{"formula": "Cu2SnGeTe4", "sg": "I-42m", "xc": "MACE-MPA-0 (machine-learned potential)", "minimum optical phonon frequency ω_min at the Γ point (imaginary modes negative) [cm-1]": 18.52}
{"formula": "tetragonal Cd3RuFe2", "sg": "P4/mmm", "xc": "DFT (PBEsol)", "net magnetic moment μ [μ_B/atom]": 1.0}
{"formula": "Nb2Ni4Al3Ge3", "sg": "I4/mmm", "case": "at 5 GPa", "xc": "optB88-vdW", "near-Fermi-level density of states (DOS, window half-width ≈ 0.4 eV) [states/eV per atom]": 0.351}
{"formula": "TaIrGa5", "sg": "P4/mmm", "xc": "DFT (PBEsol)", "V/N [Å^3/atom]": 16}
{"formula": "tetragonal SnAg2MgS4", "sg": "P-42m", "xc": "PET-OMat-S (machine-learned potential)", "minimum optical phonon frequency ω_min at the Γ point (imaginary modes negative) [cm-1]": 25.78}
{"formula": "cubic zinc telluride (ZnTe)", "sg": "F-43m", "xc": "B1WC", "calculated energy band gap [eV]": 2.1, "expt.": "band gap = 2.26 eV (cubic, 300 K)"}
{"formula": "InSiTe3", "sg": "P-31m", "case": "-1.6% uniaxial strain along [1-100]", "xc": "HSE06+D3", "remark": "without LO-TO splitting", "ω_max(Γ) [cm-1]": 500}
{"formula": "AlB2-type VB2", "sg": "P6/mmm", "xc": "DFT (PBEsol)", "near-Fermi-level density of states (DOS, window half-width ≈ 0.4 eV) [states/eV per atom]": 0.388, "direction-averaged Drude plasma frequency [eV]": 6.172, "ħω_p,ab [eV]": 5.881, "Drude ħω_p (c-axis component) [eV]": 6.716, "ρ0λ averaged over transport directions [10⁻¹⁶ Ω m²]": 7.061, "product of resistivity and electron mean free path in the ab plane [10⁻¹⁶ Ω m²]": 7.530}
{"formula": "tetragonal Sc2MgCAs", "sg": "P4/mmm", "case": "using the MgSc2CSb cell parameters", "xc": "DFT (PBEsol)", "minimum optical phonon frequency ω_min at the Γ point (imaginary modes negative) [cm-1]": 84.21}
{"formula": "rhombohedral ordered Na0.5K0.5F", "sg": "R-3m", "xc": "RPA@r2SCAN", "enthalpy of formation [eV atom⁻¹]": -2.9}
{"formula": "Pb7S2SeTe4", "sg": "R3m", "xc": "vdW-DF3-opt1", "enthalpy of formation [eV atom⁻¹]": -0.5}
{"formula": "rhombohedral CsClF6", "sg": "R-3", "xc": "HSE06 hybrid DFT", "remark": "without LO-TO splitting", "ω_max(Γ) [cm-1]": 595}
{"formula": "Ba2HfZrO6", "sg": "Fm-3m", "case": "-3% biaxial strain in the (001) plane", "xc": "RS-DDH", "calculated energy band gap [eV]": 5.3}
{"formula": "AuCu2SiS4", "sg": "I-42m", "xc": "DFT (PBEsol)", "minimum optical phonon frequency ω_min at the Γ point (imaginary modes negative) [cm-1]": 45.15, "phonon-induced electrical resistivity parallel to the basal plane at 300 K [micro-ohm cm]": 93.17, "ρph(300 K) along c [micro-ohm cm]": 135.7, "λe-ph": 0.506, "electron mean free path at 300 K [nm]": 2.460}
{"formula": "rhombohedral tantalum(IV) telluride (TaTe2)", "sg": "R3m", "xc": "DFT-LDA", "V/N [Å^3/atom]": 25, "expt.": "TaTe2 (C2/m): volume = 26.32 Å³/atom (diffraction)"}
{"formula": "monoclinic ordered CdSe0.8Te0.2", "sg": "C2/m", "xc": "PET-OMAD-S (machine-learned potential)", "GH [GPa]": 28.36, "E_Hill [GPa]": 73.83, "Voigt-Reuss-Hill Poisson ratio ν_VRH": 0.302, "vL (polycrystal) [km s⁻¹]": 3.735, "polycrystalline shear wave velocity [km s⁻¹]": 1.990, "θD from elastic constants [K]": 231.7}